DFT results

half-Heusler HfPtGe; PBEsol on HSE06 bands+SOC; 300 K electron mobility averaged over x, y and z 67.52 cm²/(V s); directionally averaged electron mobility in the plane of the applied strain at T = 300 K 67.52 cm²/(V s); out-of-plane component of the electron mobility μn under in-plane strain (300 K) 67.52 cm²/(V s); hole mobility μh at 300 K (averaged over directions) 199.3 cm²/(V s); average hole drift mobility in the plane of strain at 300 K 199.3 cm²/(V s); out-of-plane hole mobility at 300 K (normal to the strain plane) 199.3 cm²/(V s)
rhombohedral ordered ZnS0.5Se0.5 [R3m]; PBEsol on HSE06 bands+SOC; 300 K electron mobility averaged over x, y and z 511.4 cm²/(V s); in-plane (basal) electron mobility at 300 K 511.8 cm²/(V s); electron mobility along the c axis at 300 K 510.6 cm²/(V s); hole mobility μh at 300 K (averaged over directions) 80.49 cm²/(V s); basal-plane μp at 300 K 107.5 cm²/(V s); μh,c (300 K) 26.41 cm²/(V s)
trigonal MgCdZnS3 [P3m1], (0001)-plane biaxial strain: -1.2%; PBEsol on HSE06 bands+SOC; 300 K electron mobility averaged over x, y and z 308.5 cm²/(V s); directionally averaged electron mobility in the plane of the applied strain at T = 300 K 304.0 cm²/(V s); out-of-plane component of the electron mobility μn under in-plane strain (300 K) 317.4 cm²/(V s); hole mobility μh at 300 K (averaged over directions) 16.18 cm²/(V s); average hole drift mobility in the plane of strain at 300 K 23.61 cm²/(V s); out-of-plane hole mobility at 300 K (normal to the strain plane) 1.324 cm²/(V s)
h-BN-type magnesium oxide; PBEsol on HSE06 bands+SOC; 300 K electron mobility averaged over x, y and z 259.1 cm²/(V s); in-plane (basal) electron mobility at 300 K 272.9 cm²/(V s); electron mobility along the c axis at 300 K 231.4 cm²/(V s); vs measured: MgO (Fm-3m): electron mobility 10 cm²/(V s); MgO (rocksalt, Fm-3m): electron mobility 10 cm²/(V s) (300 K, Hall mobility)
cubic KBaSb [F-43m]; PBEsol on HSE06 bands+SOC; 300 K electron mobility averaged over x, y and z 175.4 cm²/(V s)
aluminum arsenide; PBEsol on HSE06 bands+SOC; 300 K electron mobility averaged over x, y and z 479.3 cm²/(V s); directionally averaged electron mobility in the plane of the applied strain at T = 300 K 479.3 cm²/(V s); out-of-plane component of the electron mobility μn under in-plane strain (300 K) 479.3 cm²/(V s); hole mobility μh at 300 K (averaged over directions) 195.8 cm²/(V s); average hole drift mobility in the plane of strain at 300 K 195.8 cm²/(V s); out-of-plane hole mobility at 300 K (normal to the strain plane) 195.8 cm²/(V s); vs measured: electron mobility 280 cm²/(V s) (300 K, weak doping limit), hole mobility 100 cm²/(V s) (approximate)
wurtzite InN [P63mc]; PBEsol on HSE06 bands+SOC; 300 K electron mobility averaged over x, y and z 6129 cm²/(V s); in-plane (basal) electron mobility at 300 K 6300 cm²/(V s); electron mobility along the c axis at 300 K 5786 cm²/(V s); directionally averaged electron mobility in the plane of the applied strain at T = 300 K 6043 cm²/(V s); out-of-plane component of the electron mobility μn under in-plane strain (300 K) 6300 cm²/(V s); hole mobility μh at 300 K (averaged over directions) 54.79 cm²/(V s); vs measured: electron mobility 3300 cm²/(V s), electron mobility 3200 cm²/(V s) (wurtzite), hole mobility 30 cm²/(V s) (wurtzite, 300 K)
orthorhombic Y2SSe2 [Immm]; PBEsol on HSE06 bands+SOC; 300 K electron mobility averaged over x, y and z 55.42 cm²/(V s); directionally averaged electron mobility in the plane of the applied strain at T = 300 K 39.92 cm²/(V s); out-of-plane component of the electron mobility μn under in-plane strain (300 K) 86.40 cm²/(V s); hole mobility μh at 300 K (averaged over directions) 60.60 cm²/(V s); average hole drift mobility in the plane of strain at 300 K 44.49 cm²/(V s); out-of-plane hole mobility at 300 K (normal to the strain plane) 92.83 cm²/(V s)
h-boron nitride, external pressure of 4 GPa; PBEsol on HSE06 bands+SOC; 300 K electron mobility averaged over x, y and z 30.90 cm²/(V s); in-plane (basal) electron mobility at 300 K 44.03 cm²/(V s); electron mobility along the c axis at 300 K 4.634 cm²/(V s); hole mobility μh at 300 K (averaged over directions) 112.9 cm²/(V s); basal-plane μp at 300 K 147.4 cm²/(V s); μh,c (300 K) 43.72 cm²/(V s); vs measured: BN (hexagonal (h-BN), P63/mmc) at ambient pressure: hole mobility 20 cm²/(V s); BN (hexagonal, P63/mmc) at ambient pressure: electron mobility 50 cm²/(V s)
2H-tungsten diselenide [P63/mmc], uniaxial strain ∥ [11-20]: +0.5%; PBEsol on HSE06 bands+SOC (remark: doubtful); 300 K electron mobility averaged over x, y and z 201.7 cm²/(V s); μn (∥ stress, 300 K) 198.4 cm²/(V s); average electron mobility perpendicular to the stress at 300 K 203.4 cm²/(V s); vs measured: unstrained WSe2 (P63/mmc): electron mobility 100 cm²/(V s)
rhombohedral Sr2PtSe [R-3m]; PBEsol on HSE06 bands+SOC; 300 K electron mobility averaged over x, y and z 137.9 cm²/(V s); in-plane (basal) electron mobility at 300 K 148.9 cm²/(V s); electron mobility along the c axis at 300 K 116.0 cm²/(V s); hole mobility μh at 300 K (averaged over directions) 51.76 cm²/(V s); basal-plane μp at 300 K 35.25 cm²/(V s); μh,c (300 K) 84.78 cm²/(V s)
trigonal AlBNP [P3m1], (0001)-plane biaxial strain: -1.5%; PBEsol on HSE06 bands+SOC; 300 K electron mobility averaged over x, y and z 410.9 cm²/(V s); directionally averaged electron mobility in the plane of the applied strain at T = 300 K 342.1 cm²/(V s); out-of-plane component of the electron mobility μn under in-plane strain (300 K) 548.6 cm²/(V s); hole mobility μh at 300 K (averaged over directions) 211.7 cm²/(V s); average hole drift mobility in the plane of strain at 300 K 293.5 cm²/(V s); out-of-plane hole mobility at 300 K (normal to the strain plane) 47.93 cm²/(V s)
InO [I4/mmm]; PBEsol on HSE06 bands+SOC; 300 K electron mobility averaged over x, y and z 711.9 cm²/(V s); in-plane (basal) electron mobility at 300 K 483.0 cm²/(V s); electron mobility along the c axis at 300 K 1170 cm²/(V s); hole mobility μh at 300 K (averaged over directions) 83.75 cm²/(V s); basal-plane μp at 300 K 8.464 cm²/(V s); μh,c (300 K) 234.3 cm²/(V s)
GaAl2BP4 [P3m1], +1.5% biaxial strain in the (0001) plane; PBEsol on HSE06 bands+SOC; 300 K electron mobility averaged over x, y and z 354.1 cm²/(V s); directionally averaged electron mobility in the plane of the applied strain at T = 300 K 520.3 cm²/(V s); out-of-plane component of the electron mobility μn under in-plane strain (300 K) 21.79 cm²/(V s); hole mobility μh at 300 K (averaged over directions) 115.3 cm²/(V s); average hole drift mobility in the plane of strain at 300 K 150.7 cm²/(V s); out-of-plane hole mobility at 300 K (normal to the strain plane) 44.52 cm²/(V s)
trigonal In2AlN3 [P-3m1], (0001)-plane biaxial strain: -1.6%; PBEsol on HSE06 bands+SOC; 300 K electron mobility averaged over x, y and z 1389 cm²/(V s); directionally averaged electron mobility in the plane of the applied strain at T = 300 K 1329 cm²/(V s); out-of-plane component of the electron mobility μn under in-plane strain (300 K) 1507 cm²/(V s); hole mobility μh at 300 K (averaged over directions) 32.51 cm²/(V s); average hole drift mobility in the plane of strain at 300 K 37.30 cm²/(V s); out-of-plane hole mobility at 300 K (normal to the strain plane) 22.93 cm²/(V s)
zinc-blende aluminum phosphide [F-43m], (110)-plane biaxial strain: -0.5%; PBEsol on HSE06 bands+SOC; 300 K electron mobility averaged over x, y and z 558.8 cm²/(V s); directionally averaged electron mobility in the plane of the applied strain at T = 300 K 505.3 cm²/(V s); out-of-plane component of the electron mobility μn under in-plane strain (300 K) 665.7 cm²/(V s); hole mobility μh at 300 K (averaged over directions) 121.8 cm²/(V s); average hole drift mobility in the plane of strain at 300 K 155.3 cm²/(V s); out-of-plane hole mobility at 300 K (normal to the strain plane) 54.70 cm²/(V s); vs measured: unstrained AlP (F-43m): electron mobility 80 cm²/(V s) (295 K, Hall mobility)
β-tellurium trioxide, uniaxial strain ∥ [0001]: +1.6%; PBEsol on HSE06 bands+SOC; 300 K electron mobility averaged over x, y and z 105.6 cm²/(V s); μn (∥ stress, 300 K) 127.7 cm²/(V s); average electron mobility perpendicular to the stress at 300 K 94.56 cm²/(V s)
tetragonal ZnAl2GeN4 [I-42m]; PBEsol on HSE06 bands+SOC; 300 K electron mobility averaged over x, y and z 904.8 cm²/(V s); in-plane (basal) electron mobility at 300 K 967.6 cm²/(V s); electron mobility along the c axis at 300 K 779.2 cm²/(V s); hole mobility μh at 300 K (averaged over directions) 46.30 cm²/(V s); basal-plane μp at 300 K 49.53 cm²/(V s); μh,c (300 K) 39.82 cm²/(V s)
γ-indium monoselenide [R3m]; PBEsol on HSE06 bands+SOC; 300 K electron mobility averaged over x, y and z 1029 cm²/(V s); in-plane (basal) electron mobility at 300 K 864.2 cm²/(V s); electron mobility along the c axis at 300 K 1359 cm²/(V s); hole mobility μh at 300 K (averaged over directions) 124.6 cm²/(V s); basal-plane μp at 300 K 40.44 cm²/(V s); μh,c (300 K) 292.9 cm²/(V s); vs measured: electron mobility 1390 cm²/(V s) (3.2e+14 carriers per cm³, in the basal plane, 295 K, Hall mobility, Hall effect); InSe (phase not stated): hole mobility 5 cm²/(V s)
Sc2GaAlN4 [P2/m], +2% uniaxial strain along [100]; PBEsol on HSE06 bands+SOC; 300 K electron mobility averaged over x, y and z 268.4 cm²/(V s); μn (∥ stress, 300 K) 287.1 cm²/(V s); average electron mobility perpendicular to the stress at 300 K 259.1 cm²/(V s); hole mobility μh at 300 K (averaged over directions) 129.6 cm²/(V s); hole mobility along the stress direction at 300 K 265.7 cm²/(V s); mean hole mobility transverse to the applied stress at 300 K 61.59 cm²/(V s)
half-Heusler ZrRuTe; PBEsol on HSE06 bands+SOC; 300 K electron mobility averaged over x, y and z 157.5 cm²/(V s); μn (∥ stress, 300 K) 157.5 cm²/(V s); average electron mobility perpendicular to the stress at 300 K 157.5 cm²/(V s); hole mobility μh at 300 K (averaged over directions) 90.41 cm²/(V s); hole mobility along the stress direction at 300 K 90.41 cm²/(V s); mean hole mobility transverse to the applied stress at 300 K 90.41 cm²/(V s)
trigonal YAlN2 [P3m1], uniaxial strain ∥ [1-100]: +3%; PBEsol on HSE06 bands+SOC; 300 K electron mobility averaged over x, y and z 348.2 cm²/(V s); μn (∥ stress, 300 K) 373.4 cm²/(V s); average electron mobility perpendicular to the stress at 300 K 335.6 cm²/(V s)
trigonal SrAl2C2 [P-3m1], (0001)-plane biaxial strain: +2.4%; PBEsol on HSE06 bands+SOC; 300 K electron mobility averaged over x, y and z 194.4 cm²/(V s); directionally averaged electron mobility in the plane of the applied strain at T = 300 K 244.2 cm²/(V s); out-of-plane component of the electron mobility μn under in-plane strain (300 K) 94.68 cm²/(V s); hole mobility μh at 300 K (averaged over directions) 61.55 cm²/(V s); average hole drift mobility in the plane of strain at 300 K 73.88 cm²/(V s); out-of-plane hole mobility at 300 K (normal to the strain plane) 36.89 cm²/(V s)
orthorhombic GaAl2N3 [Immm], (010)-plane biaxial strain: +0.75%; PBEsol on HSE06 bands+SOC; 300 K electron mobility averaged over x, y and z 453.7 cm²/(V s); directionally averaged electron mobility in the plane of the applied strain at T = 300 K 404.8 cm²/(V s); out-of-plane component of the electron mobility μn under in-plane strain (300 K) 551.4 cm²/(V s); hole mobility μh at 300 K (averaged over directions) 103.4 cm²/(V s); average hole drift mobility in the plane of strain at 300 K 126.9 cm²/(V s); out-of-plane hole mobility at 300 K (normal to the strain plane) 56.50 cm²/(V s)
InGaZnO4 [R3m]; PBEsol on HSE06 bands+SOC; 300 K electron mobility averaged over x, y and z 329.0 cm²/(V s); in-plane (basal) electron mobility at 300 K 347.9 cm²/(V s); electron mobility along the c axis at 300 K 291.2 cm²/(V s); vs measured: InGaZnO4 (amorphous): electron mobility 10 cm²/(V s) (Hall mobility, low-quality film (low laser fluence), annealed at 400 C), electron mobility 10 cm²/(V s) (298 K, film deposited at room temperature), electron mobility 20.8 cm²/(V s) (7.7e+19 carriers per cm³, 298 K, Hall mobility, n-type, nominal target composition, film Zn content differs, van der Pauw)
trigonal AlBP2 [P3m1], uniaxial strain ∥ [11-20]: -2%; PBEsol on HSE06 bands+SOC; 300 K electron mobility averaged over x, y and z 801.1 cm²/(V s); μn (∥ stress, 300 K) 586.0 cm²/(V s); hole mobility μh at 300 K (averaged over directions) 460.7 cm²/(V s); hole mobility along the stress direction at 300 K 939.0 cm²/(V s); mean hole mobility transverse to the applied stress at 300 K 221.5 cm²/(V s)
orthorhombic ordered Sc0.75Ga0.25N [Pmmm], (010)-plane biaxial strain: +1.6%; PBEsol on HSE06 bands+SOC; 300 K electron mobility averaged over x, y and z 349.0 cm²/(V s); directionally averaged electron mobility in the plane of the applied strain at T = 300 K 476.4 cm²/(V s); out-of-plane component of the electron mobility μn under in-plane strain (300 K) 94.09 cm²/(V s)
wurtzite AlN [P63mc]; PBEsol on HSE06 bands+SOC; 300 K electron mobility averaged over x, y and z 855.7 cm²/(V s); in-plane (basal) electron mobility at 300 K 989.9 cm²/(V s); electron mobility along the c axis at 300 K 587.4 cm²/(V s); hole mobility μh at 300 K (averaged over directions) 72.48 cm²/(V s); basal-plane μp at 300 K 27.58 cm²/(V s); μh,c (300 K) 162.3 cm²/(V s); vs measured: electron mobility 426 cm²/(V s), hole mobility 14 cm²/(V s) (298 K), hole mobility 14 cm²/(V s) (wurtzite, highest value)
NaLi2YP2 [P-3m1]; PBEsol on HSE06 bands+SOC; 300 K electron mobility averaged over x, y and z 71.76 cm²/(V s); in-plane (basal) electron mobility at 300 K 82.15 cm²/(V s); electron mobility along the c axis at 300 K 50.97 cm²/(V s); hole mobility μh at 300 K (averaged over directions) 103.0 cm²/(V s); basal-plane μp at 300 K 46.63 cm²/(V s); μh,c (300 K) 215.8 cm²/(V s)
hexagonal silicon carbide [P-6m2]; PBEsol on HSE06 bands+SOC; 300 K electron mobility averaged over x, y and z 219.8 cm²/(V s); in-plane (basal) electron mobility at 300 K 287.9 cm²/(V s); electron mobility along the c axis at 300 K 83.39 cm²/(V s); μn (∥ stress, 300 K) 83.39 cm²/(V s); average electron mobility perpendicular to the stress at 300 K 287.9 cm²/(V s); hole mobility μh at 300 K (averaged over directions) 58.13 cm²/(V s); vs measured: SiC (4H, P63mc): electron mobility 1000 cm²/(V s) (along c, 298 K, light doping, 1e14 cm-3), hole mobility 120 cm²/(V s) (300 K); SiC (6H, P63mc): electron mobility 400 cm²/(V s) (in the basal plane); SiC (α, P63mc): electron mobility 400 cm²/(V s) (hexagonal, polytype uncertain)
tetragonal zinc silicon nitride [I-42d], (001)-plane biaxial strain: -1%; PBEsol on HSE06 bands+SOC; 300 K electron mobility averaged over x, y and z 422.6 cm²/(V s); directionally averaged electron mobility in the plane of the applied strain at T = 300 K 479.7 cm²/(V s); out-of-plane component of the electron mobility μn under in-plane strain (300 K) 308.4 cm²/(V s); hole mobility μh at 300 K (averaged over directions) 40.48 cm²/(V s); average hole drift mobility in the plane of strain at 300 K 41.04 cm²/(V s); out-of-plane hole mobility at 300 K (normal to the strain plane) 39.37 cm²/(V s)
trigonal ordered In0.5Al0.5N [P3m1], uniaxial strain ∥ [0001]: -1.5%; PBEsol on HSE06 bands+SOC; 300 K electron mobility averaged over x, y and z 770.8 cm²/(V s); μn (∥ stress, 300 K) 663.4 cm²/(V s); average electron mobility perpendicular to the stress at 300 K 824.5 cm²/(V s); hole mobility μh at 300 K (averaged over directions) 31.39 cm²/(V s); hole mobility along the stress direction at 300 K 0.599 cm²/(V s); mean hole mobility transverse to the applied stress at 300 K 46.79 cm²/(V s)